Simulation summary

Arsenic substituting for germanium in Ni2GeO4 [Fd-3m] (1 in 4) was studied in r²SCAN0, where its computed widest gap near the Fermi level equals 1.994 eV, its computed gap between filled and empty levels equals 1.417 eV, its net spin moment of the cell equals 15 μB and its largest spin moment on one atom equals 1.766 μB.
Within DFT (PBEsol), germanium substituting for aluminum in BaAl2Ti2O8 [P-3] (1 in 4) is found to have a computed widest gap near the Fermi level of 3.947 eV and a computed gap between filled and empty levels of 0.160 eV.
Within DFT (LDA), a neutral Y vacancy (site 2 of 2) in Y2In3Al3N8 [P-4] (32-atom cell) (remark: doubtful) is found to have a computed widest gap near the Fermi level of 0.296 eV.
Selenium substituting for silver (site 1 of 2) in Ag3PS4 [Pmn2_1] (1 in 12) was studied in HISS, where its computed widest gap near the Fermi level equals 1.863 eV, its computed gap between filled and empty levels equals 1.125 eV, its net spin moment of the cell equals 1 μB and its largest spin moment on one atom equals 0.327 μB. As measured, undoped Ag3PS4 (Pmn21) has a band gap of 2.43 eV (powder, diffuse reflectance).
Within hybrid DFT (HSE06), Cd substituting for Sc in Sc3GaO6 [R-3] (1 in 12) is found to have a computed widest gap near the Fermi level of 4.860 eV, a computed gap between filled and empty levels of 0.975 eV, a net spin moment of the cell of 1 μB and a largest spin moment on one atom of 0.517 μB.
ZrMoO4 [I4_1/amd] was studied in PBEsol+U, where its computed widest gap near the Fermi level equals 2.577 eV and its computed gap between filled and empty levels equals 2.577 eV.
N substituting for O in KScO2 [P63/mmc] (1 in 16) was studied in HISS (remark: doubtful), where its computed widest gap near the Fermi level equals 3.083 eV.
Within hybrid DFT (HSE06), Zr substituting for Cu in 2H-CuAlO2 [P63/mmc] (1 in 8) (remark: doubtful: the moment doesn't fit the electron count, so bands are partly filled on this k-mesh) is found to have a computed widest gap near the Fermi level of 0.832 eV, a computed gap between filled and empty levels of 0.000 eV, a net spin moment of the cell of 1.5 μB and a largest spin moment on one atom of 0.608 μB.
Within hybrid DFT (HSE06), cobalt substituting for iron in Ba3MgFe2O9 [P-3m1] (1 in 6) is found to have a computed widest gap near the Fermi level of 1.022 eV, a computed gap between filled and empty levels of 0.000 eV, a net spin moment of the cell of 3 μB and a largest spin moment on one atom of 3.156 μB.
In4P3Sb [P1] was studied in hybrid DFT (HSE06), where its computed widest gap near the Fermi level equals 0.323 eV and its computed gap between filled and empty levels equals 0.323 eV.
Within DD-r²SCANH, strontium substituting for lanthanum in NaLa2FeO6 [R-3] (1 in 6) is found to have a computed widest gap near the Fermi level of 2.181 eV, a computed gap between filled and empty levels of 0.333 eV, a net spin moment of the cell of 10 μB and a largest spin moment on one atom of 2.726 μB.
Sn3Ge2S5Se5 [P1] was studied in HSE06+D3(BJ), where its computed widest gap near the Fermi level equals 1.043 eV and its computed gap between filled and empty levels equals 1.043 eV.
Lanthanum substituting for thorium (4-fold site) in Th3N4 [R-3m] (1 in 21) was studied in hybrid DFT (HSE06), where its computed widest gap near the Fermi level equals 2.325 eV and its computed gap between filled and empty levels equals 0.000 eV. In the lab, undoped Th3N4 (R-3m) shows a band gap of 1.7 eV.
Within hybrid DFT (HSE06), Ca2TiO4 [Fddd] is found to have a computed widest gap near the Fermi level of 5.294 eV and a computed gap between filled and empty levels of 5.294 eV.
P substituting for O (site 4 of 10) in BaTa6O16 [Amm2] (1 in 32) was studied in DFT (PBEsol), where its computed widest gap near the Fermi level equals 0.609 eV and its computed gap between filled and empty levels equals 0.609 eV.
Within HSE06+D3(BJ), CuSiO3 [Pmma] (remark: not the ground state; doubtful) is found to have a computed widest gap near the Fermi level of 3.823 eV. In experiments on CuSiO3 (dehydrated dioptase, R-3), the band gap is 3.52 eV (powder, 300 K, UV-VIS reflectance).
Within hybrid DFT (HSE06), a neutral oxygen interstitial in Mg3CdZn3O7 [Cm] (28-atom cell) is found to have a computed widest gap near the Fermi level of 3.047 eV and a computed gap between filled and empty levels of 3.047 eV.
A neutral cesium vacancy in CsNiC2N2Cl [I4/mmm] (28-atom cell) was studied in hybrid DFT (HSE06) (remark: doubtful: the run may have ended in a false, metastable or unconverged electronic or spin state), where its computed widest gap near the Fermi level equals 2.230 eV.
Tin substituting for phosphorus in wurtzite-derived Zn2PN3 (1 in 6) was studied in hybrid DFT (HSE06) (remark: doubtful: a missing or small moment may come from starting with too little spin, or none), where its computed widest gap near the Fermi level equals 3.522 eV and its computed gap between filled and empty levels equals 0.000 eV. As measured, undoped Zn2PN3 (Cmc21) has a band gap of 3.7 eV (powder, diffuse reflectance).
Within hybrid DFT (HSE06), neutral xenon in an interstitial position in RbBeI3 [C2/m] (30-atom cell) is found to have a computed widest gap near the Fermi level of 4.742 eV and a computed gap between filled and empty levels of 4.742 eV.
Within DD-r²SCANH, TiSiO4 [F-43m] is found to have a computed widest gap near the Fermi level of 8.697 eV and a computed gap between filled and empty levels of 8.697 eV.
Within hybrid DFT (HSE06), neutral argon in an interstitial position in SrPtPoO6 [P312] (27-atom cell) is found to have a computed widest gap near the Fermi level of 2.386 eV and a computed gap between filled and empty levels of 2.386 eV.
Germanium substituting for aluminum (site 6 of 7) in GaAl7P3As5 [Pm] (1 in 14) was studied in DFT (PBEsol), where its computed widest gap near the Fermi level equals 1.198 eV and its computed gap between filled and empty levels equals 0.000 eV.
Bromine substituting for sulfur in MoSTe [Pnma] (1 in 8) was studied in HSE06+D3(BJ), where its computed widest gap near the Fermi level equals 0.897 eV and its computed gap between filled and empty levels equals 0.000 eV.